Task: estimate the r2SCAN result for N4 Nb1 Ta3 (P-6m2).
Answer: DOS near E$_{F}$ (about ±0.2 eV) 0.032 states/eV per atom

In the lab, Cd1 S1 (wurtzite, P63mc) shows a band gap of 2.5 eV (bulk).
Q: What does PBEsol give for Cd1 S1 (I4/m)?
A: The calculated lowest direct bandgap is 1.256 eV.

Task: estimate the SevenNet-l3i5 (machine-learned potential) result for Mo1 Pd4 (I4/m) (under biaxial strain of +3% in the (001) plane) (remark: without LO-TO splitting).
Answer: highest phonon wavenumber at q = 0 (without LO–TO splitting) 183 cm-1

Q: What does PBEsol give for Ge4SSeTe2 (R3m) (-1% biaxial strain in the (0001) plane)?
A: The strain energy per atom is 1.614 meV per atom and the average in-plane stress (σ$_{xx}$ + σ$_{yy}$)/2 (tensile > 0) is -1.124 GPa.

As measured, unstrained AlSb (F-43m) has a thermal conductivity of 0.57 W/(cm K) (300 K, lattice part) and a thermal conductivity of 56 W/(m K) (300 K). As measured, unstrained AlSb (zincblende, F-43m) has a thermal conductivity of 0.56 W/(cm K) (300 K).
Q: What does PET-MAD-S 1.6 (machine-learned potential) give for wurtzite AlSb (under biaxial strain of -1.5% in the (0001) plane)?
A: The lattice thermal conductivity (κ$_{xx}$ + κ$_{yy}$ + κ$_{zz}$)/3 at 300 K is 41.72 W m-1 K-1, the lattice thermal conductivity κ$_{⊥}$ (normal to c) at 300 K is 40.47 W m-1 K-1, the c-axis κ$_{lat}$ at 300 K is 44.21 W m-1 K-1 and the directionally averaged lattice thermal conductivity at 300 K without isotope scattering is 42.80 W m-1 K-1.

Q: What does r2SCAN+D3(BJ) give for F1 N1 O1 (P2$_{1}$2$_{1}$2$_{1}$) (remark: doubtful: it relaxed to a cell whose proportions differ from the given one's by over 8%)?
A: The min. optical phonon freq. at Γ (imag. as negative) is 46.15 cm-1.

Q: What does PBEsol give for wurtzite BP (P63mc) (+2.25% biaxial strain in the (11-20) plane)?
A: The strain energy per atom is 14.97 meV per atom and the average in-plane stress (σ$_{xx}$ + σ$_{yy}$)/2 (tensile > 0) is 9.482 GPa.

Task: estimate the TPSS result for PtSi2 (Pnnm).
Answer: heat of formation -0.40 eV per atom